DFT results

ThRu2Ge2 in I4/mmm | DFT-PBEsol (remark: without LO-TO splitting) | ω_max(Γ): 290 cm-1
hexagonal WMoS2Se2 in P-6m2, +3% biaxial strain in the (0001) plane | PBE+D3(BJ) (remark: without LO-TO splitting) | ω_max(Γ): 439 cm-1
L12 MnPt3 | DFT-PBEsol (remark: without LO-TO splitting) | ω_max(Γ): 210 cm-1
Sn5Si3 in P-43m | GFN1-xTB (tight binding) (remark: without LO-TO splitting) | ω_max(Γ): 356 cm-1
rhombohedral K4CdP2 in R-3m, +3% uniaxial strain along [0001] | DFT (LDA) (remark: without LO-TO splitting) | ω_max(Γ): 339 cm-1 [measured: unstrained K4CdP2 (R-3m): highest zone-centre phonon 355 cm⁻¹ (powder, far-infrared absorption)]
orthorhombic ZrVSi2 in Pmmm | DFT-PBE (remark: without LO-TO splitting) | ω_max(Γ): 400 cm-1
β-brass (CuZn) | DFT (r2SCAN) (remark: without LO-TO splitting) | ω_max(Γ): 206 cm-1
6H-SiC in P6_3mc | DFT-PBEsol (remark: without LO-TO splitting) | ω_max(Γ): 936 cm-1 [measured: SiC (3-layer polytype, F-43m): highest zone-centre phonon 795 cm⁻¹ (Raman)]
hexagonal PbGe in P6_3mc | DFT-PBEsol (remark: without LO-TO splitting) | ω_max(Γ): 186 cm-1
orthorhombic Pb2ZrNbO6 in Pmm2 | MACE-MPA-0 (machine-learned potential) (remark: without LO-TO splitting) | ω_max(Γ): 620 cm-1
tetragonal WRu in P4/mmm | PET-MAD-S 1.6 (machine-learned potential) (remark: without LO-TO splitting) | ω_max(Γ): 181 cm-1
wurtzite InAs in P63mc | DFT (LDA) (remark: without LO-TO splitting) | ω_max(Γ): 216 cm-1 [measured: InAs (P63mc): highest zone-centre phonon 217.2 cm⁻¹ (nanostructure, 78 K, Raman scattering)]